Calculated properties

Formula & Symmetry & Functional & Volume [Å³ per atom] & experiment \\
\hline
Li2CuP & F-43m & r2SCAN+rVV10 & 12 & Li2CuP (P-3m1): volume = 13.68 Å³/atom (diffraction) \\